[r²SCAN] triclinic Ge6SbSc2Te12Y (100) surface in P-1, No. 2: surface energy = 0.23 J/m2
[r2SCAN+rVV10] rhombohedral CaF6Rb4 in R-3c, No. 167: bulk modulus B_0 = 32 GPa
[r²SCAN] rhombohedral BiRbTe2 in R-3m, No. 166: average volume per atom = 39.2 Å³/atom
[r²SCAN] hexagonal In2Ir2Sn in P6_3/mmc, No. 194: average volume per atom = 20.6 Å³/atom
[r²SCAN] cubic C3Lu3Zr in I4_132, No. 214: heat of formation = -0.62 eV atom⁻¹
[r²SCAN] trigonal Ca3In2Te4 in P-3m1, No. 164: shear modulus μ = 23 GPa, tensile modulus = 56 GPa
[RPA, on RPBE's structures] orthorhombic B3Nb2Sn (010) surface in Cmmm, No. 65, sites: 1: H adsorption energy (RPA) = 0.16 eV
[r²SCAN] orthorhombic CdCsP (100) surface in Cmcm, No. 63: surface energy = 0.16 J/m2
[r²SCAN] monoclinic GdO4Ta in P2_1/c, No. 14: magnetic moment = 0.00 μ_B/atom; vs experiment: GdO4Ta (C2/c): saturation moment per atom 1.147 μB (powder, saturating magnetisation at 2 K and 9 T)
[r²SCAN] Sr2PtO4 in Pbca: magnetic moment = 0.00 μ_B/atom
[r²SCAN] hexagonal C6GeLi2Zn in P-6m2, No. 187: average volume per atom = 13.2 Å³/atom
[r²SCAN] trigonal C5Hf2Lu4 in P-3m1, No. 164: shear modulus μ = 59 GPa, tensile modulus = 151 GPa
[r2SCAN+U] monoclinic K3Ni2O6Ta (110) surface in C2/m, No. 12: surface energy = 0.60 J/m2
[r²SCAN] tetragonal BiPt5Y10 in P4/nbm, No. 125, interstitial H atom: binding energy E_b of one inserted H atom = 1.19 eV, volume change on inserting one H atom = 1.5 Å3, H-induced change in net cell magnetic moment (one atom added) = -0.78 μB
[HSE] orthorhombic Bi2Cu3LaO3Se3 in Pmmn, No. 59: theoretical E_g = 1.81 eV
[r2SCAN+rVV10] monoclinic NbO6Rb3Sr2 in C2/m, No. 12: average volume per atom = 17.1 Å³/atom
[RPBE] orthorhombic Al2Fe3 (101) surface in Pmmm, No. 47, slab: large: RPBE-calculated nitrogen adsorption energy ΔE_N* = -0.81 eV, RPBE-calculated oxygen adsorption energy ΔE_O* = -0.47 eV, ΔE_N* − ΔE_O* (RPBE) = -0.34 eV
[r²SCAN] tetragonal Cu2S4SiZn in P-42_1m, No. 113: average volume per atom = 18.0 Å³/atom; vs experiment: Cu2S4SiZn (Pmn21): volume 18.26 Å³/atom (296 K, diffraction)
[r2SCAN+U] triclinic Ba4Mn4MoO28P7 in P1, No. 1: heat of formation = -2.72 eV atom⁻¹
[PET-MAD, on structures that it relaxed and DFT didn't] YSc2 in P6/mmm, (10-11) surface (remark: on (10−11), C next to Sc, H to Sc and Y): E_a(CH4(g) dissociative adsorption, MLIP//MLIP) = 0.24 eV, energy barrier for CH4(ads) dissociation from a machine learning force field (MLFF), with structures optimised by the same model = 0.44 eV, CH4 dissociation TS energy from a machine-learning potential on structures it optimized = 0.24 eV
[r²SCAN] orthorhombic Pt2Ta (001) surface in Cmcm, No. 63: work function φ = 4.96 eV
[r2SCAN+DMFT at 600 K with a fixed double counting, paramagnetic] cubic Co2GeZr in Fm-3m, No. 225, double counting: fixed, kelvin: 600: energy gap from paramagnetic DMFT = 0.0 eV
[r²SCAN] orthorhombic GeMnPd in Ima2, No. 46: ρ_calc = 8.43 g cm⁻³, E_hull (compound itself excluded from the hull) = -25 meV/atom, E_coh = 4.14 eV atom⁻¹, Fermi-level density of states = 0.31 per eV per atom
[r2SCAN+rVV10] rhombohedral Bi5LaS4Se4 in R-3m, No. 166 (remark: the magnetic order is undecided): largest local moment = 0.05 μB, net magnetization = 0.00 T, Fermi-level spin polarization magnitude = 5 %
[r2SCAN+U] tetragonal MoO5Si in P4/n, No. 85: ρ_calc = 3.96 g cm⁻³, E_hull (compound itself excluded from the hull) = 35 meV/atom
[PBE0] trigonal Ba7LaO48Ta15Tc in P3, No. 143: heat of formation = -3.09 eV atom⁻¹
[r²SCAN] MgAl2GeAs4 in I-42m: bulk modulus B_0 = 68 GPa
[r²SCAN] BaSr2Sn2O7 in P42/mnm: bulk modulus B_0 = 136 GPa
[HSE] rhombohedral HfMgO3 in R3c, No. 161: average volume per atom = 11.4 Å³/atom
[r2SCAN+rVV10] orthorhombic Al9LiMg2Sb8Te4 (110) surface in I222, No. 23: surface energy = 0.66 J/m2
[r²SCAN] tetragonal Ge2Mo11Re2 in I4/mmm, No. 139: average volume per atom = 15.4 Å³/atom
[r²SCAN] YZr3N4 in P63/mmc, (10-10) surface: surface energy = 1.81 J/m2